First-principles data

## SnGeO3 (C2/m, #12), (001) plane strained biaxially by -0.75%
r2SCAN+rVV10 results
average volume per atom: 13.4 A^3/atom

## Al3Ga4ScN8 (Pm, #6), under uniaxial strain of -3% in the [100] direction
PET-OMat-S (machine-learned potential) results
average volume per atom: 11.5 A^3/atom

## SnVS4, ultrathin sheet, -1% equibiaxial in-plane strain
PET-OMat-S (machine-learned potential) results
strain energy: 1.975 meV/atom
average in-plane stress σ2D (+ tensile, − compressive): -0.890 N/m

## chalcopyrite ZnGeAs2 (I-42d, #122)
r²SCAN results
average volume per atom: 22.5 A^3/atom
lab value: volume = 22.40 Å³/atom (diffraction)